First-principles data

crystal  symmetry  experiment  functional  V/N [Å³/atom]
ZrSiO4  P321, No. 150  ZrSiO4 (I41/amd): volume = 10.94 Å³/atom (diffraction)  PET-MAD-S 1.6+D3(BJ) (machine-learned potential)  20
ordered Ge0.25Si0.75  P3m1, No. 156  -  PBE  21
rock-salt CdO  -  volume = 12.95 Å³/atom (diffraction)  LDA  13
CdGeBr6  R3, No. 146  -  PBE+D3(BJ)  30